Simulation summary

GaSiS in R-3m, temperature: 300
functional: r2SCAN+D4
κph ∥ c (300 K, BTE, r2SCAN): 2.90 W/m-K

NaLaO2 in I41/amd, temperature: 300
functional: r2SCAN+rVV10
κph ∥ c (300 K, BTE, r2SCAN): 4.69 W/m-K

sillimanite (Al2SiO5), temperature: 300
functional: DFT (r2SCAN)
κph ∥ c (300 K, BTE, r2SCAN): 28.39 W/m-K
observed: thermal conductivity 9.1 W/(m K) (sillimanite, dense, approximate)

IrBO3 in R-3c, temperature: 300
functional: DFT (r2SCAN)
κph ∥ c (300 K, BTE, r2SCAN): 68.92 W/m-K

Cs2SbAs in P212121, temperature: 300
functional: r2SCAN+rVV10
κph ∥ c (300 K, BTE, r2SCAN): 0.21 W/m-K

Cs2RbAsTe3 in C2/c, temperature: 300
functional: r2SCAN+rVV10
κph ∥ c (300 K, BTE, r2SCAN): 0.31 W/m-K

Be4WO7 in F-43m, temperature: 300
functional: DFT (r2SCAN)
κph ∥ c (300 K, BTE, r2SCAN): 43.21 W/m-K

Be4Pd2Se5S in P-4m2, temperature: 300
functional: DFT (r2SCAN)
κph ∥ c (300 K, BTE, r2SCAN): 7.60 W/m-K

Hg2CdZnSe4 in P-42m, temperature: 300
functional: r2SCAN+rVV10
κph ∥ c (300 K, BTE, r2SCAN): 0.55 W/m-K

IrSiSe in P21/c, temperature: 300, grain: 20
functional: DFT (r2SCAN)
κph ∥ c (300 K, BTE, r2SCAN): 24.86 W/m-K

zincblende BP in F-43m, temperature: 300
functional: r2SCAN+rVV10
κph ∥ c (300 K, BTE, r2SCAN): 481.61 W/m-K
observed: thermal conductivity 350 W/(m K) (300 K)

BaCaSn2Te2O12 in P312, temperature: 300
functional: DFT (r2SCAN)
κph ∥ c (300 K, BTE, r2SCAN): 2.22 W/m-K

Al2SeS2 in P3m1, temperature: 300
functional: r2SCAN+rVV10
κph ∥ c (300 K, BTE, r2SCAN): 2.19 W/m-K

Pt2HfO6 in P-31m, temperature: 300
functional: DFT (r2SCAN)
κph ∥ c (300 K, BTE, r2SCAN): 23.16 W/m-K

NaCuIn2Te4 in I-4, temperature: 300
functional: DFT (r2SCAN)
κph ∥ c (300 K, BTE, r2SCAN): 1.52 W/m-K

Ca2SmTaO6 in P21, temperature: 300
functional: DFT (r2SCAN)
κph ∥ c (300 K, BTE, r2SCAN): 1.82 W/m-K

LuHfPO2 in P3m1, temperature: 300
functional: r2SCAN+rVV10
κph ∥ c (300 K, BTE, r2SCAN): 11.58 W/m-K

MgZn3O4 in P-43m, temperature: 300
functional: DFT (r2SCAN)
κph ∥ c (300 K, BTE, r2SCAN): 34.42 W/m-K

Al6TeO12 in P-31c, temperature: 300
functional: DFT (r2SCAN)
κph ∥ c (300 K, BTE, r2SCAN): 19.39 W/m-K

CaFe2O4-type BaLa2O4, temperature: 300
functional: DFT (r2SCAN)
κph ∥ c (300 K, BTE, r2SCAN): 1.34 W/m-K

ZrW2N4 in Pbcn, temperature: 300
functional: DFT (r2SCAN)
κph ∥ c (300 K, BTE, r2SCAN): 37.09 W/m-K

TlTaW2Se6 in P-62m, temperature: 300
functional: r2SCAN+rVV10
κph ∥ c (300 K, BTE, r2SCAN): 0.69 W/m-K

MgS2 in Pa-3, temperature: 300
functional: DFT (r2SCAN)
κph ∥ c (300 K, BTE, r2SCAN): 11.44 W/m-K

CsKCdSiTe4 in C2/c, temperature: 300
functional: DFT (r2SCAN)
κph ∥ c (300 K, BTE, r2SCAN): 0.21 W/m-K

Y2GeO5 in Pnma, temperature: 300
functional: DFT (r2SCAN)
κph ∥ c (300 K, BTE, r2SCAN): 6.86 W/m-K

CuAu-ordered GaAlN2, temperature: 300, grain: 20
functional: DFT (r2SCAN)
κph ∥ c (300 K, BTE, r2SCAN): 118.57 W/m-K

YScTe2Se2 in P-1, temperature: 300
functional: DFT (r2SCAN)
κph ∥ c (300 K, BTE, r2SCAN): 1.27 W/m-K

W2TeSeS2 in Pm, temperature: 300
functional: r2SCAN+rVV10
κph ∥ c (300 K, BTE, r2SCAN): 4.37 W/m-K

famatinite InGa3As4, temperature: 300
functional: r2SCAN+rVV10
κph ∥ c (300 K, BTE, r2SCAN): 21.01 W/m-K

Y2MoO6 in C2/c, temperature: 300
functional: DFT (r2SCAN)
κph ∥ c (300 K, BTE, r2SCAN): 3.45 W/m-K

wurtzite BeTe in P63mc, temperature: 300
functional: DFT (r2SCAN)
κph ∥ c (300 K, BTE, r2SCAN): 58.08 W/m-K

TaPtGa in F-43m, temperature: 300
functional: DFT (r2SCAN)
κph ∥ c (300 K, BTE, r2SCAN): 30.41 W/m-K